Simulation summary

With a learned potential, on a structure that the potential relaxed and DFT didn't, we obtain for Ni4MgSb2 in P4_2/mnm a volume of the MLFF-optimized structure without DFT optimization of 15.34 Å^3/atom, an E_f (MLIP energy and geometry, not DFT-relaxed) of -0.231 eV per atom and a MLP-predicted formation energy with respect to competing phases for a structure relaxed by the MLP only, without DFT of 103 meV atom⁻¹.
Calculations on AuNi8CaSr2 in R-3m with a learned potential, on a structure that the potential relaxed and DFT didn't yield a volume of the MLFF-optimized structure without DFT optimization of 15.86 Å^3/atom, an E_f (MLIP energy and geometry, not DFT-relaxed) of -0.111 eV per atom and a MLP-predicted formation energy with respect to competing phases for a structure relaxed by the MLP only, without DFT of 57 meV atom⁻¹.
With a learned potential, on a structure that the potential relaxed and DFT didn't, we obtain for Be2SiC2 in P-4m2 a volume of the MLFF-optimized structure without DFT optimization of 8.07 Å^3/atom, an E_f (MLIP energy and geometry, not DFT-relaxed) of -0.096 eV per atom and a MLP-predicted formation energy with respect to competing phases for a structure relaxed by the MLP only, without DFT of 259 meV atom⁻¹.
With a learned potential, on a structure that the potential relaxed and DFT didn't, we obtain for Ni16Dy6Si7 in Fm-3m a volume of the MLFF-optimized structure without DFT optimization of 13.76 Å^3/atom, an E_f (MLIP energy and geometry, not DFT-relaxed) of -0.683 eV per atom and a MLP-predicted formation energy with respect to competing phases for a structure relaxed by the MLP only, without DFT of 18 meV atom⁻¹.
Calculations on MoCrO6 in Imm2 with a learned potential, on a structure that the potential relaxed and DFT didn't yield a volume of the MLFF-optimized structure without DFT optimization of 15.31 Å^3/atom, an E_f (MLIP energy and geometry, not DFT-relaxed) of -1.657 eV per atom and a MLP-predicted formation energy with respect to competing phases for a structure relaxed by the MLP only, without DFT of 77 meV atom⁻¹.
As measured, Ir4LaB4 (P42/n) has a volume of 12.99 Å³/atom (diffraction). Calculations on Ir4LaB4 in P-1 with a learned potential, on a structure that the potential relaxed and DFT didn't yield a volume of the MLFF-optimized structure without DFT optimization of 13.18 Å^3/atom, an E_f (MLIP energy and geometry, not DFT-relaxed) of -0.538 eV per atom and a MLP-predicted formation energy with respect to competing phases for a structure relaxed by the MLP only, without DFT of 12 meV atom⁻¹.
Calculations on GaRhNiGe in R3 with a learned potential, on a structure that the potential relaxed and DFT didn't yield a volume of the MLFF-optimized structure without DFT optimization of 13.26 Å^3/atom, an E_f (MLIP energy and geometry, not DFT-relaxed) of -0.532 eV per atom and a MLP-predicted formation energy with respect to competing phases for a structure relaxed by the MLP only, without DFT of 23 meV atom⁻¹.
Calculations on ReLaSi in P4/nmm with a learned potential, on a structure that the potential relaxed and DFT didn't yield a volume of the MLFF-optimized structure without DFT optimization of 21.16 Å^3/atom, an E_f (MLIP energy and geometry, not DFT-relaxed) of -0.390 eV per atom and a MLP-predicted formation energy with respect to competing phases for a structure relaxed by the MLP only, without DFT of 138 meV atom⁻¹.
Calculations on Be7Ni16Dy6 in Fm-3m with a learned potential, on a structure that the potential relaxed and DFT didn't yield a volume of the MLFF-optimized structure without DFT optimization of 13.06 Å^3/atom, an E_f (MLIP energy and geometry, not DFT-relaxed) of -0.372 eV per atom and a MLP-predicted formation energy with respect to competing phases for a structure relaxed by the MLP only, without DFT of 91 meV atom⁻¹.
Calculations on Lu2HgS4 in P-1 with a learned potential, on a structure that the potential relaxed and DFT didn't yield a volume of the MLFF-optimized structure without DFT optimization of 24.64 Å^3/atom, an E_f (MLIP energy and geometry, not DFT-relaxed) of -1.733 eV per atom and a MLP-predicted formation energy with respect to competing phases for a structure relaxed by the MLP only, without DFT of 39 meV atom⁻¹.
Calculations on La4AsO4I in Cmmm with a learned potential, on a structure that the potential relaxed and DFT didn't yield a volume of the MLFF-optimized structure without DFT optimization of 21.36 Å^3/atom, an E_f (MLIP energy and geometry, not DFT-relaxed) of -3.141 eV per atom and a MLP-predicted formation energy with respect to competing phases for a structure relaxed by the MLP only, without DFT of 18 meV atom⁻¹.
With a learned potential, on a structure that the potential relaxed and DFT didn't, we obtain for Al2Ni3Si in Cmcm a volume of the MLFF-optimized structure without DFT optimization of 11.42 Å^3/atom, an E_f (MLIP energy and geometry, not DFT-relaxed) of -0.590 eV per atom and a MLP-predicted formation energy with respect to competing phases for a structure relaxed by the MLP only, without DFT of 30 meV atom⁻¹.